Simulation summary

formula  symmetry  observed  functional  remark  result
body-centered tetragonal ZnO  -  ZnO (P63mc): volume 11.90 Å³/atom (293 K, diffraction)  r²SCAN+D3(BJ)  -  average volume per atom 12 Å³/atom
ScMnPt2  I4/mmm  -  hybrid DFT (HSE06)  -  net spin moment 1.2 μB per atom
monoclinic Ta-W-Ru-Ir compound TaWRu4Ir2  C2/m  -  hybrid DFT (HSE06)  -  calculated energy band gap 0.0 eV
hexagonal Sr-Ru-Ga compound SrRu3Ga2  P6/mmm  -  hybrid DFT (HSE06)  doubtful  heat of formation -0.2 eV atom⁻¹